First-principles data

compound & symmetry & case & method & calculated bandgap [eV] & experimental value \\
\hline
Ta₂PtPd & Cmmm & +1.5% biaxial strain in the (001) plane & HSEsol & 0.00 & - \\
LiNbO3-type zinc metatitanate & - & - & HSE06 & 4.55 & ZnTiO3 (R-3): band gap = 3.1 eV \\
CdI2-type titanium ditelluride & - & +3% shear strain between [1-100] and [11-20] & HISS & 0.00 & unstrained TiTe2 (P-3m1): band gap = 0 eV (metallic, no gap) \\
GaAl2Sb3 & Imm2 & - & HSE06 & 1.41 & - \\
HgCd3S4 & R3m & - & r²SCANh & 1.44 & - \\
B₂PSb & R3m & at 4 GPa & HSE06 & 0.90 & - \\
GaAuBi₂ & R3m & at 1.5 GPa & HSE06 & 0.00 & - \\
Mg₃GeO & Imma & - & LDA & 0.00 & - \\
RbCdYCl₆ & P312 & - & r²SCAN-L & 4.51 & - \\
V₂Fe & Fddd & - & TM & 0.00 & - \\
Sr₂NiCuSb₂ & P-6m2 & - & GAM & 0.00 & - \\
ZnCd2Se3 & I212121 & - & HISS & 1.39 & ZnCd2Se3 (alloy, P63mc): band gap = 1.99 eV (295 K, photoluminescence) \\